DFT results

* rhombohedral Al<sub>3</sub>Pd<sub>4</sub>Y (space group R-3m), neutral aluminum vacancy (7-fold site), 32-atom supercell, elemental reference states: SevenNet-0 (machine-learned potential) E<sub>f</sub> 1.92 eV
* trigonal C<sub>3</sub>N<sub>3</sub>Si<sub>2</sub>Ti<sub>8</sub> (space group P-3m1): DFT-HSE06 DOS near E<sub>F</sub> (about ±0.4 eV) 0.237 states/eV per atom
* cubic PbTe<sub>2</sub> (space group Pa-3): DFT-r2SCAN lattice constant a 7.744 Å, crystallographic density D<sub>x</sub> 6.613 g/cc, average nearest-neighbor distance 2.931 Å, minimum interatomic distance 2.758 Å
* Hf3Zr2S4Se6, Sb substituting for Hf (next to 6 Se) in a sheet, 1 in 6: DFT-HSE06 (remark: doubtful: it includes the strain energy of another functional's geometry) energy of substitution 4.53 eV
* cubic Hf3N4 (space group I-43d), Cr substituting for Hf, 1 in 12: DFT-r2SCAN net spin magnetization integrated over the cell 2 μB, largest atomic spin magnetic moment 2.031 μB
* tetragonal CuIn<sub>4</sub>Ni (space group P4/mmm), (101)-oriented surface, film thickness 7.1 Å: DFT-r2SCAN average nearest-neighbor distance 2.662 Å, film thickness (nucleus to nucleus) 5.473 Å, minimum interatomic distance 2.634 Å
* W5S7Se3 (space group Cm), Te substituting for Se (site 3 of 3), 1 in 9: r2SCAN+D3(BJ)-ATM calculated largest spacing between adjacent energy levels near the Fermi level 1.161 eV, calculated highest occupied to lowest unoccupied eigenvalue gap 1.161 eV [experimental value: WS1.4Se0.6 (alloy, P63/mmc): optical gap 1.81 eV (1 layer, micro-photoluminescence peak)]
* tetragonal AuTi<sub>4</sub>Zn (space group P4/mmm): r2SCAN+SOC DOS near E<sub>F</sub> (about ±0.4 eV) 0.690 states/eV per atom
* Ta7Ir (space group Pm-3), neutral Ta-on-Ir antisite, 32-atom cell: vdW-DF3-opt1 DOS near E<sub>F</sub> (about ±0.4 eV) 0.964 states/eV per atom
* hexagonal Al<sub>3</sub>Cr (space group P6<sub>3</sub>/mmc), (0001)-oriented surface, film thickness 9.1 Å: DFT (LDA) calculated bandgap 0.00 eV
* tetragonal CaFeNiSi<sub>2</sub> (space group I-4m2), (100)-oriented surface, film thickness 11.6 Å: DFT (LDA) work function Φ 4.24 eV
* tetragonal Si<sub>2</sub>Y<sub>3</sub> (space group P4/mbm), yttrium-site gadolinium (4-fold site), 1/18 substitution: DFT-HSE06 DOS near E<sub>F</sub> (about ±0.4 eV) 0.549 states/eV per atom, electron spin polarization in an energy window around E<sub>F</sub> 15.18 %, net spin magnetization integrated over the cell 11.34 μB, largest atomic spin magnetic moment 7.370 μB
* hexagonal HgMnSe<sub>2</sub> (space group P6<sub>3</sub>/mmc), neutral selenium vacancy, 32-atom host supercell: DFT-PBEsol DOS near E<sub>F</sub> (about ±0.4 eV) 0.502 states/eV per atom, electron spin polarization in an energy window around E<sub>F</sub> -27.38 %, net spin magnetization integrated over the cell 22.53 μB, largest atomic spin magnetic moment 2.965 μB
* Cu3NiV4O14 (space group P1): DFT-PBEsol (remark: doubtful: the cell isn't fully relaxed) cell volume per atom 13.1 A^3/atom
* trigonal IKO<sub>6</sub>Ti (space group P312): SevenNet-l3i5 (machine-learned potential) cell volume per atom 15.7 A^3/atom
* NaO2Cl (space group C2/c), (010) surface, 12.9 Å film: DFT-PBEsol calculated bandgap 2.31 eV
* orthorhombic CrV<sub>5</sub> (space group Cmmm): DFT-PBEsol DOS near E<sub>F</sub> (about ±0.4 eV) 1.405 states/eV per atom
* monoclinic InPbTe (space group C2/m): r2SCAN+D3(BJ) lattice constant a 7.868 Å, lattice constant b 4.513 Å, lattice parameter c 13.03 Å, crystallographic density D<sub>x</sub> 6.592 g/cc, average nearest-neighbor distance 2.880 Å, mean nearest-neighbour (NN) distance of lead for a coordination number of 4 2.887 Å
* monoclinic Ga<sub>2</sub>Te<sub>5</sub> (space group C2/m), two-dimensional structure, 1L: r2SCAN+D4 electron affinity (EA) 4.00 eV
* monoclinic Co<sub>3</sub>In<sub>2</sub>O<sub>8</sub> (space group C2/m): DFT-r2SCAN lattice constant a 10.37 Å, lattice constant b 5.723 Å, lattice parameter c 4.834 Å
* tetragonal Cl<sub>4</sub>Cs<sub>2</sub>F<sub>2</sub>Se (space group I4/mmm): DFT (LDA) calculated largest spacing between adjacent energy levels near the Fermi level 2.549 eV, calculated highest occupied to lowest unoccupied eigenvalue gap 2.549 eV
* orthorhombic CdMg<sub>6</sub>O<sub>8</sub>Zn (space group Cmmm), magnesium-site calcium (site 2 of 2), 1/12 substitution: DFT (LDA) (remark: doubtful: it includes the strain energy of another functional's geometry) energy of substitution -0.21 eV
* trigonal ordered Cs<sub>0.5</sub>Li<sub>2.5</sub>Bi (space group P3m1): DFT-PBEsol modulus of rigidity (Hill average) 6.45 GPa, modulus of elasticity (Hill average) 17.11 GPa, elastic stiffness coefficient c<sub>11</sub> 46.11 GPa, elastic stiffness coefficient c<sub>12</sub> 11.97 GPa, elastic stiffness coefficient c<sub>13</sub> 2.59 GPa, elastic stiffness coefficient c<sub>33</sub> 28.29 GPa
* orthorhombic Pt<sub>3</sub>Sb<sub>2</sub>Zn (space group Cmcm): HSE12+SOC DOS near E<sub>F</sub> (about ±0.4 eV) 0.287 states/eV per atom